LDA predicts that Ru3Ni2 (space group P-3m1) has a density of states within about 0.2 eV of the Fermi level of 1.310 states/eV per atom. PBE predicts that CoPtPdRu (space group Pmmm) has a density of states within about 0.2 eV of the Fermi level of 1.447 states/eV per atom, a mean Fermi velocity of 3.044 10⁵ m/s, a spin polarisation near the Fermi level of -14.84 % and a largest spin moment on one atom of 1.907 μB. PBE predicts that cubic triniobium tin (at 9 GPa) has a density of states within about 0.2 eV of the Fermi level of 1.388 states/eV per atom. r²SCAN+SOC predicts that L12 ZrIr3 has a density of states within about 0.2 eV of the Fermi level of 0.650 states/eV per atom, a mean Fermi velocity of 4.978 10⁵ m/s, a shear modulus (Hill average) of 162.4 GPa, a Young's modulus (Hill average) of 410.1 GPa, an elastic constant C11 of 436.0 GPa and an elastic constant C12 of 214.2 GPa. r²SCAN+rVV10 gives YHfRu2 (space group P4/mmm) a density of states within about 0.2 eV of the Fermi level of 0.388 states/eV per atom and a mean Fermi velocity of 7.295 10⁵ m/s. WC gives Hf2Au (space group I4/mmm) (+4.5% biaxial strain in the (001) plane, other dimensions held) a density of states within about 0.2 eV of the Fermi level of 0.462 states/eV per atom, a mean Fermi velocity of 3.980 10⁵ m/s, an energy relative to the unstrained cell of 72.62 meV/atom and a mean in-plane stress, positive in tension of 11.68 GPa. PBE predicts that Mn (manganese) (space group Fm-3m) (remark: doubtful) has a density of states within about 0.2 eV of the Fermi level of 1.488 states/eV per atom, a mean Fermi velocity of 3.996 10⁵ m/s, a shear modulus (Hill average) of 134.1 GPa, a Young's modulus (Hill average) of 347.6 GPa, an elastic constant C11 of 400.5 GPa and an elastic constant C12 of 227.0 GPa. Measurements on Mn (complex cubic, I-43m) find a Young's modulus of 191 GPa (polycrystal). Measurements on Mn (α, I-43m) find a shear modulus of 79.5 GPa. LAK gives ZrTi2Nb2N5 (space group R3m) (-3.6% uniaxial strain along [0001], other dimensions held) (remark: doubtful: the k-mesh, or the interpolation on it, may be too coarse) a density of states within about 0.2 eV of the Fermi level of 0.406 states/eV per atom. r2SCAN predicts that RuNiGa2 (space group P4/mmm) (at 6 GPa) has a density of states within about 0.2 eV of the Fermi level of 0.329 states/eV per atom and a mean Fermi velocity of 5.840 10⁵ m/s. LDA gives MoReS2Se2 (space group P3m1) a density of states within about 0.2 eV of the Fermi level of 0.461 states/eV per atom. PBE predicts that MnFeCo3Ni3 (space group P4mm) has a density of states within about 0.2 eV of the Fermi level of 1.118 states/eV per atom, a spin polarisation near the Fermi level of -8.19 % and a largest spin moment on one atom of 2.649 μB. WC gives AlCo3 (space group P-6m2) a density of states within about 0.2 eV of the Fermi level of 0.784 states/eV per atom, a mean Fermi velocity of 2.974 10⁵ m/s, a spin polarisation near the Fermi level of -37.39 % and a largest spin moment on one atom of 1.700 μB. PBE+U predicts that a freestanding sheet of FeCrO4 (iron(II) chromate) (+3% uniaxial strain in its plane, at right angles to a shortest lattice vector, other dimensions held) has a density of states within about 0.2 eV of the Fermi level of 0.077 states/eV per atom, a spin polarisation near the Fermi level of 100 % and a largest spin moment on one atom of 3.505 μB. PBE predicts that ScNbSn4 (space group F222) (+3% biaxial strain in the (010) plane) has a density of states within about 0.2 eV of the Fermi level of 0.527 states/eV per atom, an energy relative to the unstrained cell of 26.20 meV/atom and a mean in-plane stress, positive in tension of 5.894 GPa. PBE predicts that TaNbN2 (space group Pmm2) has a density of states within about 0.2 eV of the Fermi level of 0.063 states/eV per atom. PBE gives PdPt2 (space group P63/mmc) a density of states within about 0.2 eV of the Fermi level of 1.929 states/eV per atom. revPBE gives Mo4FeCoB4 (space group P4/m) (+1% biaxial strain in the (110) plane) a density of states within about 0.2 eV of the Fermi level of 0.565 states/eV per atom, a spin polarisation near the Fermi level of -12.62 % and a largest spin moment on one atom of 1.929 μB. PBE predicts that TaNb2C3 (space group I4/mmm) (on the lattice of TaNb2N3) has a density of states within about 0.2 eV of the Fermi level of 0.286 states/eV per atom. MS2 predicts that FeCo2 (space group P-3m1) has a density of states within about 0.2 eV of the Fermi level of 0.751 states/eV per atom, a mean Fermi velocity of 3.666 10⁵ m/s, a spin polarisation near the Fermi level of -60.16 % and a largest spin moment on one atom of 2.680 μB. PBEsol predicts that alpha-zirconium (space group P63/mmc) (at 8 GPa) has a density of states within about 0.2 eV of the Fermi level of 0.998 states/eV per atom, a mean Fermi velocity of 3.688 10⁵ m/s, a Drude plasma energy (mean over directions) of 4.670 eV, a Drude plasma energy (in the basal plane) of 4.390 eV, a Drude plasma energy (along c) of 5.184 eV and a resistivity times mean free path, ρλ (mean over directions) of 10.56 10⁻¹⁶ Ω m². LDA predicts that rock-salt zirconium nitride (space group Fm-3m) has a density of states within about 0.2 eV of the Fermi level of 0.320 states/eV per atom and a mean Fermi velocity of 10.51 10⁵ m/s. SCAN gives HfCoRuSi2 (space group Cmme) a density of states within about 0.2 eV of the Fermi level of 0.534 states/eV per atom. PW91 gives a sheet of MoZrTiS6 a density of states within about 0.2 eV of the Fermi level of 0.463 states/eV per atom, a spin polarisation near the Fermi level of 44.41 % and a largest spin moment on one atom of 1.167 μB. LDA predicts that NiRu2Co (space group P-6m2) (on the lattice of MoRu2Co) has a density of states within about 0.2 eV of the Fermi level of 1.252 states/eV per atom, a mean Fermi velocity of 3.068 10⁵ m/s, a spin polarisation near the Fermi level of 11.54 % and a largest spin moment on one atom of 1.061 μB. RPBE gives bcc Fe (space group Im-3m) (at 8 GPa) a density of states within about 0.2 eV of the Fermi level of 0.950 states/eV per atom, a mean Fermi velocity of 3.981 10⁵ m/s, a spin polarisation near the Fermi level of 46.24 %, a largest spin moment on one atom of 2.203 μB, a Drude plasma energy (mean over directions) of 6.723 eV and a resistivity times mean free path, ρλ (mean over directions) of 5.426 10⁻¹⁶ Ω m². Experimentally, Fe (Im-3m) at ambient pressure has a plasma energy of 3.94 eV (from infrared Drude fit, optical). Experimentally, Fe (bcc, Im-3m) at ambient pressure has an ordered moment of 2.2 μB (for Fe, 0 K, neutron diffraction). vdW-DF-cx gives LiRhIn2 (space group Fm-3m) a density of states within about 0.2 eV of the Fermi level of 0.378 states/eV per atom, a mean Fermi velocity of 8.870 10⁵ m/s, a shear modulus (Hill average) of 38.15 GPa, a Young's modulus (Hill average) of 100.8 GPa, an elastic constant C11 of 115.6 GPa and an elastic constant C12 of 83.13 GPa. PBEsol gives L10 iron platinum a density of states within about 0.2 eV of the Fermi level of 0.644 states/eV per atom, a mean Fermi velocity of 5.069 10⁵ m/s, a spin polarisation near the Fermi level of -35.52 % and a largest spin moment on one atom of 2.851 μB. Experiment gives FePt (P4/mmm) an ordered moment of 2.8 μB (for Fe, by neutron diffraction, on a bulk sample). PBE gives ordered Nb0.5Ta0.5B (space group P4/mmm) a density of states within about 0.2 eV of the Fermi level of 0.205 states/eV per atom, a mean Fermi velocity of 5.365 10⁵ m/s, a shear modulus (Hill average) of 162.0 GPa, a Young's modulus (Hill average) of 398.2 GPa, an elastic constant C11 of 448.9 GPa and an elastic constant C12 of 199.8 GPa. SCAN gives MoZrS4 (space group Cmmm) a density of states within about 0.2 eV of the Fermi level of 0.762 states/eV per atom. PBE gives PdTe2 (palladium ditelluride) (space group P-3m1) (at 1.5 GPa) a density of states within about 0.2 eV of the Fermi level of 0.515 states/eV per atom. PBEsol predicts that GeSb2Se4 (space group R-3m) (remark: doubtful) has a density of states within about 0.2 eV of the Fermi level of 0.351 states/eV per atom. PBEsol gives TiAu2 (space group I4/mmm) (+1.6% biaxial strain in the (001) plane, other dimensions held) a density of states within about 0.2 eV of the Fermi level of 0.616 states/eV per atom, a mean Fermi velocity of 2.005 10⁵ m/s, a spin polarisation near the Fermi level of 36.22 %, a largest spin moment on one atom of 0.232 μB, an energy relative to the unstrained cell of 9.086 meV/atom and a mean in-plane stress, positive in tension of 5.559 GPa.